Calculated properties

Compound  Symmetry  Method  Result  measured
MnFeF5  C2/c  r²SCAN+U  electron effective mass m* 16.00 m0  -
Pu2C2Cl  C2/c, monoclinic  r2SCAN  NN C–C separation 1.37 Å; nearest-neighbour Pu–C distance 2.28 Å; nearest-neighbour Pu–Cl distance 3.04 Å  -
W3O8  Cmmm, orthorhombic  r²SCAN+U  W 5d PDOS at E_F (states/eV/W atom) 0.20; O 2p PDOS at E_F (states/eV/O atom) 0.021  -
Rb2AuBr  Cmcm, orthorhombic  r²SCAN+rVV10 shifted to the HSE06 gap  n(0) 2.20; clamped-ion dielectric permittivity ε(∞) 4.82; n at 589 nm 2.39; static electronic birefringence 0.492; birefringence value (Δn) at λ = 589 nm 0.421; direct optical absorption onset E_onset at 1 μm⁻¹ 1.69 eV  -
MgZr4O9  C2/m, monoclinic  r²SCAN shifted to the HSE06 gap  index of refraction at 589 nm along a principal axis tilted 45° from a 2.07; 589 nm refractive index for polarization 44° off the c-axis 2.08; refractive index n along [010] at λ = 589 nm 2.13  -
Ag2FeF6  P4_2/mnm, tetragonal  r²SCAN+U  volume per atom 14.1 Å3/atom  -
Hf3Zn  Pm-3m, cubic  r2SCAN  compression modulus 108 GPa  -
Ru  -  r2SCAN  compression modulus 340 GPa  bulk modulus 321 GPa
sudburyite (PdSb)  P63/mmc  r2SCAN  product of resistivity and electron mean free path along the least favourable axis 10.4 ×10⁻¹⁶ Ω m²  -
Zr2CuGe2  C2/m, monoclinic  r2SCAN  average Zr Bader charge 1.38 e; average Cu Bader charge -0.51 e; average Ge Bader charge -1.12 e  -
MnRh14Cu  P4/mmm, tetragonal  r2SCAN  Drude plasma frequency 5.02 eV; Fermi velocity v_F (rms) 3.20 ×10⁵ m/s; interconnect figure of merit ρλ 7.27 ×10⁻¹⁶ Ω m²; lowest plasma frequency ω_p 4.20 eV; maximum plasma frequency 5.39 eV; ρλ along the most favorable axis 6.52 ×10⁻¹⁶ Ω m²  -
Sc2Ru3Al2  C2/m, monoclinic  r2SCAN  computed band gap 0.00 eV  -